## PbScO2F (No. 11)
DFT (r2SCAN) results
effective mass of electrons: 0.80 mₑ

## Sn2SiGe3 (Cm)
SOGGA results
formation energy per atom: 0.05 eV per atom

## Ca4TeSF4 (C2/m)
DFT-PBEsol results
εs: 10.2

## Au2Al3 (No. 164)
PET-OMAD-S (machine-learned potential) results
lowest optical phonon frequency at Γ (imaginary shown as negative): 33.96 cm-1

## Si3O4 (No. 55)
MS-PBEl results
density of electronic states g(E) within roughly 0.4 eV on either side of the Fermi level: 0.078 states/eV per atom

## normal spinel MgAl2O4, uniaxial strain ∥ [111]: +1.2%
DFT-PBEsol results
εs: 8.5
expt.: unstrained MgAl2O4 (spinel, Fd-3m): static permittivity = 8.2 (ceramic, at 1 kHz)

## NbMo7 (No. 65)
DFT (r2SCAN) results
ρ(300 K): 5.1 uOhm cm

## In2GaN3 (No. 119)
DFT (LDA) results
formation energy per atom: -0.36 eV per atom

## ZnTe (F-43m), +1.5% biaxial strain in the (111) plane
DFT-PBEsol results
lowest optical phonon frequency at Γ (imaginary shown as negative): 173.1 cm-1
direction-averaged lattice contribution to the thermal conductivity at 300 K: 19.09 W m⁻¹ K⁻¹
κ_lat ⊥ c at 300 K: 18.66 W m⁻¹ K⁻¹
c-axis phonon thermal conductivity κph at T = 300 K: 19.94 W m⁻¹ K⁻¹
mean κ_lat of the monoisotopic crystal at T = 300 K: 19.98 W m⁻¹ K⁻¹
expt.: unstrained ZnTe (F-43m): thermal conductivity = 18 W/(m K) (300 K)

## Ti4GeSi7 (No. 99)
DFT-PBEsol results
calculated band gap Eg: 0.00 eV

## MgSb2C2 (No. 164)
DFT (LDA) results
remark: doubtful: it includes the strain energy of another functional's geometry
formation energy per atom: 0.67 eV per atom

## alpha-Ta, -1.5% biaxial strain parallel to (111)
optB86b-vdW results
average volume per atom: 17.7 A^3/atom
expt.: unstrained Ta (Im-3m): volume = 18.06 Å³/atom (diffraction)

## HfZr2TiN4 (Pmmm)
SevenNet-l3i5 (machine-learned potential) results
isotropic shear modulus μ (Hill approximation): 125.4 GPa
Young's modulus (Voigt–Reuss–Hill average): 321.3 GPa
polycrystalline Poisson's ratio ν (Hill average): 0.281
polycrystalline longitudinal sound velocity: 7.027 km/s
S-wave velocity of the polycrystalline material: 3.878 km/s
elastic Debye temperature θD: 568.9 K

## NaGaSe2 (No. 122)
DFT-PBEsol results
lowest optical phonon frequency at Γ (imaginary shown as negative): 50.56 cm-1
mean electronic dielectric constant ε∞: 5.634
directionally averaged long-wavelength refractive index: 2.374

## SrMgAg5 (I-4m2)
DFT (LDA) results
remark: doubtful: it includes the strain energy of another functional's geometry
formation energy per atom: -0.20 eV per atom

## Y2Co2Cu (No. 71)
HSEsol results
remark: doubtful; without LO-TO splitting
highest phonon wavenumber at q = 0 (without LO–TO splitting): 228 cm-1